First-principles data

At the r2SCAN level, monoclinic Y2O3 (space group C2/m) shows a V/N of 14 A^3/atom. As measured, Y2O3 (Ia-3) has a volume of 14.87 Å³/atom (diffraction).

At the r2SCAN level, Ac₃I (space group P6̄m2, #187) shows a D_calc of 7.60 g/cc, a signed distance to the hull of all other phases (positive above) of 37 meV/atom, an E_coh of 3.55 eV atom⁻¹ and a Fermi-level density of states of 0.67 per eV per atom.

At the r2SCAN level, ZrTaB4 (space group P6/mmm) shows a formation energy per atom of -0.9 eV atom⁻¹.

At the r2SCAN level, IrOsO₄ (space group I4₁md, #109) shows a calculated band gap of 0.0 eV.